[HSE06@PBE] alpha-AlF3 [R-3c]: calculated band-gap energy = 10.28 eV [measured: band gap 11.0 eV (approximate value)]
[GW (G0W0@PBEsol)] 4H-CSi [P6_3mc], uniaxial ε_[0001] = -2.4%, ε_⊥ = 0: calculated band-gap energy = 2.98 eV [measured: unstrained CSi (4H polytype, P63mc): band gap 3.26 eV]
[PBEsol0] trirutile CoO6Ta2, spin-unpolarized: calculated band-gap energy = 0.00 eV [measured: CoO6Ta2 (P42/mnm): optical gap 3.22 eV (taking the gap as direct, at an unstated temperature, by diffuse reflectance, on a powder)]
[DFT (LDA)] IrPdGeSi [Pm]: calculated band-gap energy = 0.00 eV
[PBE+D3(BJ)] Nb2S7SeW2 [P3m1], uniaxial strain ε = +3% along [1-100]: calculated band-gap energy = 0.00 eV
[DFT-r2SCAN] O4ScTa [P2_1/c], fixed YTaO4 cell: calculated band-gap energy = 2.96 eV
[LDA (VWN)] Cd2HgS3 [I-4m2], +2% (001) biaxial strain: calculated band-gap energy = 0.16 eV
[DFT-PBEsol] Mg3P2 [P-3m1]: calculated band-gap energy = 1.12 eV [measured: Mg3P2 (Ia-3): band gap 1.6 eV (approximate value)]
[DFT (LDA)] C2SiZr [P3m1], +2% (0001) biaxial strain: calculated band-gap energy = 0.81 eV
[HSE06@PBE] PbIn2O4 [Ama2], +1.5% shear strain between [001] and [010]: calculated band-gap energy = 3.60 eV
[DFT-PBEsol] GeSi3 [P3m1], +2.4% (0001) biaxial strain: calculated band-gap energy = 0.25 eV
[vdW-DF-C09] Bi8Te9 [R-3m], -2% (0001) biaxial strain: calculated band-gap energy = 0.00 eV
[DFT-PBEsol] Ag7In5 [Imm2], +1.6% uniaxial strain along [100]: calculated band-gap energy = 0.00 eV
[RPBE] LiGaAsCl [I212121], +1% biaxial strain in the (010) plane: calculated band-gap energy = 1.27 eV
[PBE+D3(BJ)] PtS4W [P2/m]: calculated band-gap energy = 0.00 eV
[HSE06@PBE] tetragonal O2Zr, +1.5% (110) biaxial strain: calculated band-gap energy = 6.04 eV [measured: unstrained O2Zr (tetragonal, P42/nmc): band gap 5.8 eV]
[RPBE] Br6MgPbSn [P312], under 8 GPa pressure: calculated band-gap energy = 1.55 eV
[GW (G0W0@PBE)] YScGaN3 [P3m1], +2% uniaxial strain along [11-20]: calculated band-gap energy = 1.57 eV
[DFT-r2SCAN] N2Ti3Zr [Amm2], under 15 GPa pressure: calculated band-gap energy = 0.00 eV
[HSE06@PBE] AlInO3 [C2/m]: calculated band-gap energy = 3.57 eV
[mBJ] GaP [R-3m]: calculated band-gap energy = 1.53 eV [measured: GaP (zinc blende, F-43m): band gap 2.26 eV (indirect)]
[revPBE] Se3W [P-42_1m]: calculated band-gap energy = 0.66 eV
[SCAN] Mg2O5Zn3 [Cm], -1.5% (001) biaxial strain: calculated band-gap energy = 2.02 eV [measured: Zn0.6Mg0.4O (alloy, wurtzite, P63mc): optical gap 4.35 eV (film, 298 K, approximate, excitonic absorption edge, barrier layers, optical transmittance)]
[DFT (LDA)] HfPtSe4 [P2/m], -3.6% (100) biaxial strain: calculated band-gap energy = 0.00 eV
[DFT-r2SCAN] Hf2KO6Y [P4/mmm]: calculated band-gap energy = 3.65 eV
[GW (G0W0@PBE)] AlBN2 [R3m], under 10 GPa pressure: calculated band-gap energy = 4.57 eV
[DFT-PBE] NbTe4W, atomically thin sheet, in-plane strain: +1%, biaxial: calculated band-gap energy = 0.00 eV
[HSEsol] GeZnSSe [P-6m2] (remark: doubtful: the step to a band edge, which was taken from another method's bands, may not hold here): calculated band-gap energy = 0.64 eV
[HSEsol] AlIn2N6Sc3 [P3m1], +1.5% (0001) biaxial strain: calculated band-gap energy = 1.75 eV
[DFT-HSE06] H2NiO2 [P-3m1]: calculated band-gap energy = 4.64 eV [measured: optical gap 3.7 eV (approximate, p-type, discharged electrode material, optical absorption)]
[HSE06@PBE] SSe3Sn2 [P-3m1], uniaxial strain ε = -2% along [1-100]: calculated band-gap energy = 0.97 eV
[r²SCAN+rVV10] FeZn13 [C2/m], +1.5% biaxial strain in the (001) plane: calculated band-gap energy = 0.00 eV